{"compound": "orthorhombic ordered Si0.5Ge0.5", "space_group": "Pmma", "method": "r2SCAN", "lattice constant a [Å]": 3.922, "lattice constant b [Å]": 3.927, "lattice constant c [Å]": 5.541, "density [g/cm³]": 3.920, "mean distance to the nearest neighbour [Å]": 2.385, "shortest distance from Ge to its first shell of neighbours [Å]": 2.401}
{"compound": "Au5Cu", "space_group": "P4/mmm", "method": "r2SCAN", "lattice constant a [Å]": 2.881, "lattice constant c [Å]": 11.95, "density [g/cm³]": 17.55, "mean distance to the nearest neighbour [Å]": 2.780}
{"compound": "RbGaBr3", "space_group": "C2/m", "method": "r2SCAN", "lattice constant a [Å]": 12.83, "lattice constant b [Å]": 7.520, "lattice constant c [Å]": 8.464, "density [g/cm³]": 3.537, "mean distance to the nearest neighbour [Å]": 2.626, "β of the conventional cell [°]": 114.7}
{"compound": "GaO", "space_group": "Imm2", "system": "-1% uniaxial strain along [010]", "method": "r2SCAN", "lattice constant a [Å]": 3.082, "lattice constant b [Å]": 8.069, "lattice constant c [Å]": 4.888, "density [g/cm³]": 4.683, "mean distance to the nearest neighbour [Å]": 1.891, "shortest distance from O to its first shell of neighbours [Å]": 1.891}
{"compound": "hexagonal YZn3P3", "space_group": "P6_3/mmc", "method": "HSE06", "lattice constant a [Å]": 3.991, "lattice constant c [Å]": 19.88, "density [g/cm³]": 4.578, "mean distance to the nearest neighbour [Å]": 2.459}
{"compound": "Rb2Zn2OSe2", "space_group": "C2/m", "system": "-1% uniaxial strain along [100]", "method": "r2SCAN", "lattice constant a [Å]": 12.22, "lattice constant b [Å]": 4.084, "lattice constant c [Å]": 7.819, "density [g/cm³]": 4.716, "mean distance to the nearest neighbour [Å]": 2.368, "shortest distance from O to its first shell of neighbours [Å]": 1.883}
{"compound": "trigonal Cd4Hg2SSe5", "space_group": "P3m1", "method": "r2SCAN", "lattice constant a [Å]": 4.320, "lattice constant c [Å]": 21.16, "density [g/cm³]": 6.204, "mean distance to the nearest neighbour [Å]": 2.636}
{"compound": "NaLi2LaSb2", "space_group": "P-3m1", "method": "r2SCAN", "lattice constant a [Å]": 4.726, "lattice constant c [Å]": 7.637, "density [g/cm³]": 4.713, "mean distance to the nearest neighbour [Å]": 2.934}
{"compound": "trigonal CdSnSeO6", "space_group": "P312", "method": "r2SCAN", "lattice constant a [Å]": 5.121, "lattice constant c [Å]": 4.806, "density [g/cm³]": 6.179, "mean distance to the nearest neighbour [Å]": 1.897}
{"compound": "tetragonal LaCoAl5", "space_group": "P4/mmm", "method": "r2SCAN", "lattice constant a [Å]": 4.279, "lattice constant c [Å]": 7.054, "density [g/cm³]": 4.278, "mean distance to the nearest neighbour [Å]": 2.645, "shortest distance from Co to its first shell of neighbours [Å]": 2.493, "longest distance from Co to its first shell of neighbours [Å]": 2.493}
{"compound": "Ag4TiTe4", "space_group": "I-42m", "system": "-4.5% biaxial strain in the (110) plane", "method": "r2SCAN", "lattice constant a [Å]": 6.458, "lattice constant c [Å]": 12.14, "density [g/cm³]": 6.517, "mean distance to the nearest neighbour [Å]": 2.688, "shortest distance from Te to its first shell of neighbours [Å]": 2.633, "longest distance from Te to its first shell of neighbours [Å]": 2.838}
{"compound": "tetragonal PbSe2 (lead diselenide)", "space_group": "I4/mcm", "system": "at 0.5 gigapascals", "method": "r2SCAN", "lattice constant a [Å]": 6.460, "lattice constant c [Å]": 7.770, "density [g/cm³]": 7.480, "mean distance to the nearest neighbour [Å]": 2.647, "shortest distance from Pb to its first shell of neighbours [Å]": 3.192, "longest distance from Pb to its first shell of neighbours [Å]": 3.192, "measured": "PbSe2 (I4/mcm) at ambient pressure: a = 6.427, c = 7.703 Å (powder X-ray diffraction)"}
{"compound": "monoclinic RuSe2 (ruthenium diselenide)", "space_group": "C2/m", "method": "r²SCAN+D3(BJ)", "lattice constant a [Å]": 12.62, "lattice constant b [Å]": 3.583, "lattice constant c [Å]": 5.748, "density [g/cm³]": 7.099, "mean distance to the nearest neighbour [Å]": 2.404, "β of the conventional cell [°]": 111.2, "measured": "RuSe2 (pyrite, Pa-3): density 8.25 g/cm³"}
{"compound": "rhombohedral SrLa2SnO6", "space_group": "R-3", "method": "r2SCAN", "lattice constant a [Å]": 6.122, "lattice constant c [Å]": 14.45, "density [g/cm³]": 6.162, "mean distance to the nearest neighbour [Å]": 2.173}
{"compound": "GaAl2N3", "space_group": "P63mc", "method": "r2SCAN", "lattice constant a [Å]": 3.132, "lattice constant c [Å]": 15.17, "density [g/cm³]": 4.271, "mean distance to the nearest neighbour [Å]": 1.900, "shortest distance from Al to its first shell of neighbours [Å]": 1.893, "longest distance from Al to its first shell of neighbours [Å]": 1.900}
{"compound": "monoclinic Cd2HfO4", "space_group": "C2/m", "system": "biaxially strained by +2.25% in the (001) plane", "method": "HSE06", "lattice constant a [Å]": 11.66, "lattice constant b [Å]": 3.383, "lattice constant c [Å]": 5.627, "density [g/cm³]": 7.525, "mean distance to the nearest neighbour [Å]": 2.089, "shortest distance from O to its first shell of neighbours [Å]": 2.068}
{"compound": "tetragonal ordered BeGe0.5Si0.5P2", "space_group": "I-4", "method": "HSE06", "lattice constant a [Å]": 5.140, "lattice constant c [Å]": 10.28, "density [g/cm³]": 2.967, "mean distance to the nearest neighbour [Å]": 2.195}
{"compound": "tetragonal HfNbO4", "space_group": "I-4m2", "system": "at 8 gigapascals", "method": "r2SCAN", "lattice constant a [Å]": 3.969, "lattice constant c [Å]": 9.910, "density [g/cm³]": 7.136, "mean distance to the nearest neighbour [Å]": 2.024, "shortest distance from Hf to its first shell of neighbours [Å]": 2.030, "longest distance from Hf to its first shell of neighbours [Å]": 2.111}
{"compound": "cubic Zn2HfO4", "space_group": "Fd-3m", "method": "r2SCAN", "lattice constant a [Å]": 8.659, "density [g/cm³]": 7.637, "mean distance to the nearest neighbour [Å]": 2.006}
{"compound": "orthorhombic BaLaCuS2Se", "space_group": "Cmcm", "method": "HSE06", "lattice constant a [Å]": 4.188, "lattice constant b [Å]": 13.81, "lattice constant c [Å]": 11.12, "density [g/cm³]": 4.984, "mean distance to the nearest neighbour [Å]": 2.618, "mean distance from Se to its 2 nearest neighbours [Å]": 2.557}
{"compound": "Z-phase TaCrN", "system": "biaxially strained by -0.75% in the (001) plane", "method": "r2SCAN", "lattice constant a [Å]": 2.972, "lattice constant c [Å]": 7.406, "density [g/cm³]": 12.54, "mean distance to the nearest neighbour [Å]": 2.104, "shortest distance from Ta to its first shell of neighbours [Å]": 2.133, "longest distance from Ta to its first shell of neighbours [Å]": 2.329}
{"compound": "monoclinic WMo2STe3Se2", "space_group": "Cm", "method": "r²SCAN+rVV10", "lattice constant a [Å]": 17.54, "lattice constant b [Å]": 3.395, "lattice constant c [Å]": 7.208, "density [g/cm³]": 7.524, "mean distance to the nearest neighbour [Å]": 2.551, "β of the conventional cell [°]": 102.7}
{"compound": "tetragonal BaMnP", "space_group": "P4/nmm", "method": "PBEsol", "lattice constant a [Å]": 3.770, "lattice constant c [Å]": 10.18, "density [g/cm³]": 5.125, "mean distance to the nearest neighbour [Å]": 2.566}
{"compound": "rhombohedral ordered Si0.5Ge0.125Sn0.375", "space_group": "R3m", "method": "r2SCAN", "lattice constant a [Å]": 4.143, "lattice constant c [Å]": 41.27, "density [g/cm³]": 4.393, "mean distance to the nearest neighbour [Å]": 2.497, "shortest distance from Sn to its first shell of neighbours [Å]": 2.563, "longest distance from Sn to its first shell of neighbours [Å]": 2.714}